CeAuAl3 (I4mm): calculated and measured properties

### Band gap
| source | value | notes |
|---|---|---|
| r²SCAN | 0.00 eV | calculated |
| experiment | 0 eV | tetragonal BaNiSn3 type, metallic, no gap |